Yb8Ge3Sb5 (I4/mmm): theory against experiment

### Volume
| source | value | notes |
|---|---|---|
| lab | 26.93 Å³/atom | 293 K, diffraction |
| r2SCAN+rVV10 | 26.35 Å³/atom | calculated |